Computed values

Na2BaSbH (P4/mmm)
functional: HSE06 hybrid DFT
computed band gap: 0.36 eV

KZn4P3 (R-3m)
functional: HSE06 hybrid DFT
computed band gap: 1.20 eV

ordered Rb0.5K0.5Te (#189)
functional: r2SCAN+rVV10
computed band gap: 0.67 eV

barium strontium iodide (Ba2SrI6) (#71)
functional: HSE06 hybrid DFT
computed band gap: 4.27 eV

antimony selenide iodide (#62)
functional: DD-RSH-CAM with spin-orbit coupling
computed band gap: 1.93 eV
experiment: band gap 1.7 eV (single crystal, indirect)

diniobium pentoxide (#3)
functional: HSE06 hybrid DFT
computed band gap: 3.75 eV
experiment: Nb2O5 (phase not stated): band gap 3.4 eV (approximate)

thallium gold oxide (TlAuO2) (#122)
functional: DFT (PBEsol)
computed band gap: 0.00 eV

NaCuZrSe3 (Cmcm)
functional: HSE06 hybrid DFT
computed band gap: 0.95 eV
experiment: NaCuZrSe3 (Pnma): band gap 1.0 eV (powder, diffuse reflectance)

NbNS (#59)
functional: HSE06 hybrid DFT
computed band gap: 1.06 eV

cobalt aluminum oxide (Co3AlO6) (#12)
functional: HSE06 hybrid DFT
computed band gap: 3.84 eV

MgGeSiO5 (#15)
functional: HSE06 hybrid DFT
computed band gap: 5.65 eV

Cs-Pt-Au compound Cs2PtAu (#164)
functional: r2SCAN+rVV10
computed band gap: 0.00 eV

aluminum tin tantalum oxide (AlSn2TaO6) (#146)
functional: an optimally tuned hybrid with spin-orbit coupling
computed band gap: 4.61 eV

Rb3KPd2O4 (C2)
functional: HSE06 hybrid DFT
computed band gap: 3.10 eV

Ac2ScAlO6 (Fm-3m)
functional: r2SCAN+rVV10
computed band gap: 4.40 eV

mercury tantalum oxide (HgTaO3) (#12)
functional: HSE06 hybrid DFT
computed band gap: 3.79 eV

sodium cadmium phosphide (Na4CdP2) (#166)
functional: r2SCAN+rVV10
computed band gap: 1.15 eV

Zn3PoBr4 (P1)
functional: DD-r2SCANH with spin-orbit coupling
computed band gap: 3.60 eV

Hg2SiTe4 (I-4)
functional: DD-RSH-CAM with spin-orbit coupling
computed band gap: 1.07 eV

Tl2SeO3 (Cm)
functional: r2SCAN+rVV10
computed band gap: 3.20 eV

Rb2K2H3(OH) (Fmm2)
functional: rev-vdW-DF2
computed band gap: 3.13 eV

3R-AgScO2
functional: DD-r2SCANH with spin-orbit coupling
computed band gap: 4.00 eV
experiment: optical gap 3.8 eV (powder, diffuse reflectance)

Sr2OI2 (Ibam)
functional: DD-r2SCANH with spin-orbit coupling
computed band gap: 5.19 eV

chromium thiobromide (#109)
functional: HSE06 hybrid DFT
computed band gap: 2.15 eV
experiment: CrSBr (FeOCl type, Pmmn): band gap 1.5 eV (electronic gap, approximate)

LiLa2SbO6 (#148)
functional: DD-r2SCANH with spin-orbit coupling
computed band gap: 7.20 eV

Cd2B5O9I·H2O (P1)
functional: HSE06 hybrid DFT
computed band gap: 4.58 eV

phosphonium bromide (#129)
functional: HSE06 hybrid DFT
computed band gap: 5.31 eV

KSb4F13 (#87)
functional: HSE06+D3
computed band gap: 6.09 eV

AlSeBr (Pmn21)
functional: r2SCAN+D4
computed band gap: 3.52 eV

YSF (P63/mmc)
functional: HSE06 hybrid DFT
computed band gap: 3.58 eV

NaCaBO3 (#176)
functional: HSE06 hybrid DFT
computed band gap: 5.05 eV

ordered PdGa0.5Al0.5 (#225)
functional: DFT (PBEsol)
computed band gap: 0.00 eV